InLaBa3Sb4 (P-1) by the learned potential PET-MAD, at its own relaxed structure and not DFT's → equilibrium volume predicted by a machine-learned interatomic potential 38.93 Å^3/atom, MLFF-predicted E_form after MLFF relaxation -1.160 eV atom⁻¹, ML-potential decomposition energy (negative if stable, all structures relaxed with the same potential) 67 meV per atom
K4HgCdAsP (R3m), (10-11) surface by r2SCAN meta-GGA → surface energy γ 0.2 J/m2
FeCr3TiTe6 (R3) by r2SCAN meta-GGA → theoretical bandgap 0.0 eV
trimanganese silicide (I4/mmm) by r2SCAN+rVV10 → volume 12 Å^3/atom [experimental value: Mn3Si (Fm-3m): volume 11.71 Å³/atom (diffraction)]
Bi4Ag4Sr3Ba(201) slab (C2/m) by r2SCAN+rVV10 → electron work function 3.0 eV
Co3MoN4 (P-43m) by DFT (PBEsol) → bulk modulus B0 259 GPa
Al6Mn6NbSi8 (I4/mmm) by r2SCAN meta-GGA → bulk modulus B0 185 GPa
Rh2BaSiS6 (P-1) by HSE06 hybrid DFT → heat of formation -1.1 eV atom⁻¹
LiSr4CuNi2N4 (Fmmm) by r2SCAN meta-GGA → crystallographic density Dx 4.79 g/cc, energy above the convex hull of competing phases -2 meV per atom, density of states at the Fermi energy 0.23 per eV per atom
MoLaN3(10-14) slab (R3c) by DFT (PBEsol) → surface energy γ 1.4 J/m2
BiCuC2O6 (P21/c) by r2SCAN+rVV10 → volume 12 Å^3/atom
Fe3PdSb4 (P63/mmc) by r2SCAN meta-GGA → bulk modulus B0 75 GPa
GaFe3O6 (R-3) by r2SCAN+U → net magnetization 0.0 μ_B/atom
CrC3O6 (Pnnn) by r2SCAN+U+rVV10 → net magnetization 0.0 μ_B/atom
MnMg2H7 (P42nm) by r2SCAN meta-GGA → heat of formation -0.2 eV atom⁻¹
K3HgN5O11 (Pnma) by r2SCAN+rVV10 → net magnetization 0.0 μ_B/atom